Simulation summary

ordered Ga0.625Al0.375N (P3m1) by DFT-HSE06 → calculated band gap 3.81 eV
InLiSSe (I2_12_12_1), +3% strain along [100], no Poisson relaxation by optB86b-vdW → calculated band gap 1.82 eV
Mn2TbB2 (I4/mmm) by DFT-HSE06 (remark: not the ground state) → calculated band gap 0.00 eV
NiYSi (P4/nmm) by PBEsol+DMFT → calculated band gap 0.00 eV
AlGa4BP6 (P3m1) by DFT-HSE06 → calculated band gap 1.50 eV
SnHfO4 (C2/c), under biaxial strain of +1.5% in the (100) plane by DFT-HSE06 → calculated band gap 4.69 eV
Zn2CdS2Se (P3m1) by HSEsol → calculated band gap 2.15 eV
CuZr4Sc (P4/mmm) by vdW-DF2 → calculated band gap 0.00 eV
ordered Mg0.75Zn0.25O (Cmmm), +2% (001) biaxial strain, out-of-plane dimension fixed by GW (G₀W₀@HSE06) → calculated band gap 6.02 eV
germyl chloride (Cmc2_1) by mBEEF → calculated band gap 5.51 eV
IrPbNaH6 (P3m1) by DFT-HSE06 → calculated band gap 2.95 eV
MgHgTe2 (I-42d), at 1 GPa by DFT (LDA) → calculated band gap 0.65 eV
In6GaAs3Sb4 (Cm) by HSE03 → calculated band gap 0.00 eV
BaAu2SiTe3Se (P1), +1.6% uniaxial strain along [100] by r2SCAN+SOC → calculated band gap 1.07 eV
hcp Al (P63/mmc), +1.6% uniaxial strain along [0001] by GW (G₀W₀@PBEsol) → calculated band gap 0.00 eV [expt.: unstrained Al (phase not stated): band gap 0 eV (a metal, no gap)]
Al4AgCuCo4 (Pm) by DFT-HSE06 (remark: doubtful: the cell isn't fully relaxed) → calculated band gap 0.00 eV
ScCsSe2 (R-3m), at the lattice parameters of CsScS2 by B3LYP → calculated band gap 2.36 eV
scheelite calcium tungsten oxide, +3% [001] uniaxial strain by DFT-HSE06 → calculated band gap 5.84 eV
Ba3V2O8 (R-3m), -0.75% uniaxial strain along [1-100] by PBE0 → calculated band gap 6.15 eV [expt.: unstrained Ba3V2O8 (R-3m): optical gap 3.57 eV (powder, diffuse reflectance edge)]
CuAlI4 (I-4) by DFT-HSE06 → calculated band gap 4.00 eV
LuYLiF7 (Amm2) by HSE12 → calculated band gap 8.77 eV
MoW4Ta2 (R-3m), +0.8% [0001] uniaxial strain by DFT-HSE06 → calculated band gap 0.00 eV
KTl2InF4 (Pm) by LC-ωPBE (remark: doubtful: the run may have ended in a false, metastable or unconverged electronic or spin state) → calculated band gap 8.90 eV
BAl2N3 (Cc) by DFT-HSE06 → calculated band gap 4.19 eV